[DFT-PBEsol] trigonal BaSi2 in P-3m1: ΔHf = -0.42 eV per atom [observed: BaSi2 (Pnma): formation enthalpy -140 kJ/mol (powder, Knudsen effusion vapour pressures)]
[hybrid DFT (HSE06)] CuNiLaNaAs2 in P-6m2, 2/2 superlattice: density of states within about 0.4 eV of the Fermi energy = 0.285 states/eV per atom, G_VRH = 33.74 GPa, aggregate Young's modulus Y (VRH) = 83.47 GPa, C11 = 148.0 GPa, C12 = 65.23 GPa, C13 = 21.00 GPa
[MACE-MPA-0 (machine-learned potential)] Cu2PdPtCo2 in P-4m2: atomic volume = 15.4 Å³/atom
[DFT-PBEsol] Ti6AgAu in F4132, 2 + 2 superlattice: density of states within about 0.4 eV of the Fermi energy = 1.149 states/eV per atom
[DFT (r2SCAN)] Fe6AlCd in Pm-3, 1 + 1 superlattice: atomic volume = 13.3 Å³/atom
[hybrid DFT (HSE06)] Mg2SrBaP2H2 in P3m1, 1/1 superlattice: reciprocal of the direction-averaged inverse hole effective mass = 0.559 m_0
[PET-OMat-S (machine-learned potential)] Ta2AsP in Pmm2, 2/2 superlattice: atomic volume = 16.8 Å³/atom
[DFT-PBEsol] PbPdSe in Pca2_1: ΔHf = -0.37 eV per atom
[DFT (r2SCAN)] IrRuO4 in P21/c, 1 + 1 superlattice: ΔHf = -1.02 eV per atom
[DFT-PBEsol] InAuAgBa2 in Pmmm, 1/1 superlattice: atomic volume = 29.6 Å³/atom
[PET-OMAD-S (machine-learned potential)] Zr2Cu2SiGeP2 in P21/m, 2 + 2 superlattice: atomic volume = 15.0 Å³/atom
[r²SCAN+SOC] tetragonal Mo2B in I4/mcm: ΔHf = -0.33 eV per atom [observed: formation enthalpy -106.8 kJ/mol (tetragonal)]
[hybrid DFT (HSE06)] Mn2SSe2, freestanding sheet, bilayer, one layer rotated by 180°, Se directly above Se: magnetic moment = 1.60 μ_B/atom
[SevenNet-0+D3(BJ) (machine-learned potential)] ZrHfSSe3 in Pm: bulk modulus B0 = 34 GPa
[DFT (LDA)] Cr2Co2SiGe in P-6m2, 1 + 1 superlattice: magnetic moment = 0.42 μ_B/atom
[DFT (LDA)] U2SbAsSe2 in P-4m2, 1/1 superlattice: calculated band gap = 0.00 eV